Simulation summary

Experimentally, V (Im-3m) has a bulk modulus of 163 GPa (polycrystal, ultrasonic pulse-echo).
Q: What does PBEsol give for V (Im-3m)?
A: The compression modulus is 197 GPa.

Q: What does PBEsol give for GaBP2 (P3m1)?
A: The compression modulus is 112 GPa.

Q: What does PBEsol give for Sc2AlN3 (I4/mmm) (+1.5% uniaxial deformation along [001])?
A: The compression modulus is 210 GPa.

Task: estimate the rSCAN result for ordered Na0.25Li0.75I (Pm-3m).
Answer: compression modulus 19 GPa

Measurements on PbTe (Fm-3m) find a bulk modulus of 39.76 GPa (NaCl-type, 298 K, adiabatic).
Q: What does PET-OMAD-S (machine-learned potential) give for rock-salt PbTe (Fm-3m)?
A: The compression modulus is 40 GPa.

Q: What does PET-MAD-S 1.6 (machine-learned potential) give for TiMo3 (P4/mmm)?
A: The compression modulus is 160 GPa.

Task: estimate the PBEsol result for ordered Na0.25Li1.75Se (P-43m).
Answer: compression modulus 34 GPa

Experimentally, Tc (hcp, P63/mmc) has a bulk modulus of 278 GPa (polycrystal, 298 K).
Q: What does PET-OMAD-S (machine-learned potential) give for fcc Tc?
A: The compression modulus is 266 GPa.

Task: estimate the PET-OMAD-S (machine-learned potential) result for chalcopyrite AgAlS2 (I-42d).
Answer: compression modulus 71 GPa

Q: What does PBEsol give for ordered CdSe0.25S0.75 (P-43m)?
A: The compression modulus is 59 GPa.

Q: What does PBEsol give for VNbC (P3m1) (on the lattice of TaNbC)?
A: The compression modulus is 124 GPa.

In the lab, GaSb (F-43m) shows a bulk modulus of 56 GPa (zincblende).
Task: estimate the PBEsol result for zinc-blende GaSb (F-43m).
Answer: compression modulus 52 GPa

In experiments on TiSi2 (Fddd) at ambient pressure, the bulk modulus is 148.9 GPa (single crystal, Hill average of Nakamura's measured elastic constants).
Task: estimate the PBEsol result for C54 TiSi2 (Fddd) (at 4 GPa).
Answer: compression modulus 170 GPa

When PbF2 (cubic, Fm-3m) at ambient pressure is measured, the bulk modulus is 61.1 GPa (300 K).
Q: What does PET-OMAD-S (machine-learned potential) give for PbF2 (Fm-3m) (pressurized to 20 GPa)?
A: The compression modulus is 167 GPa.

Task: estimate the r2SCAN result for tetragonal Cu3AsS4.
Answer: compression modulus 82 GPa

Task: estimate the PBEsol result for YTl (R-3m).
Answer: compression modulus 62 GPa

As measured, CdTe (F-43m) has a bulk modulus of 42.4 GPa.
Task: estimate the PBEsol result for sphalerite-type CdTe.
Answer: compression modulus 42 GPa

Q: What does PET-OMAD-S (machine-learned potential) give for ordered Mg0.75Zn0.25Se (P-43m)?
A: The compression modulus is 49 GPa.

Task: estimate the PET-OMAD-S (machine-learned potential) result for LuZnSn (F-43m).
Answer: compression modulus 64 GPa

Measurements on AlP (F-43m) find a bulk modulus of 95 GPa.
Q: What does PBEsol give for zinc-blende AlP (F-43m)?
A: The compression modulus is 87 GPa.

When Ru (P63/mmc) is measured, the bulk modulus is 320.8 GPa (hcp).
Task: estimate the PET-OMAD-S (machine-learned potential) result for hexagonal close-packed Ru.
Answer: compression modulus 326 GPa

Q: What does r2SCAN give for MgGeN2 (P3m1)?
A: The compression modulus is 149 GPa.

Q: What does PBEsol give for Y3LuPt4Sb4 (P-43m)?
A: The compression modulus is 112 GPa.

Q: What does PET-OMAD-S+D3(BJ) (machine-learned potential) give for Al2SeS (R3m)?
A: The compression modulus is 38 GPa.

Q: What does PET-OMAD-S (machine-learned potential) give for CuAu-ordered Ga2AsP (P-4m2)?
A: The compression modulus is 71 GPa.

Q: What does PBEsol give for YAlN2 (P3m1) (biaxial ε_∥ = -2%, (0001) plane)?
A: The compression modulus is 148 GPa.

Task: estimate the PET-OMat-S (machine-learned potential) result for TiTaIr2 (P4/mmm).
Answer: compression modulus 241 GPa

Measurements on Li (Im-3m) find a bulk modulus of 11.1 GPa (polycrystal, 295 K, ultrasonic pulse-echo).
Q: What does PBEsol give for Li (Fm-3m)?
A: The compression modulus is 14 GPa.

In experiments on Nb (Im-3m), the bulk modulus is 171 GPa (isothermal, diamond anvil cell XRD).
Q: What does PBEsol give for Nb (Im-3m)?
A: The compression modulus is 183 GPa.

Task: estimate the PBEsol result for PtCu2 (Fd-3m).
Answer: compression modulus 208 GPa

Task: estimate the PBEsol result for Ga2AlP2Sb (I-4m2).
Answer: compression modulus 72 GPa

Task: estimate the PBEsol result for FeSi-type RuSi (P213).
Answer: compression modulus 231 GPa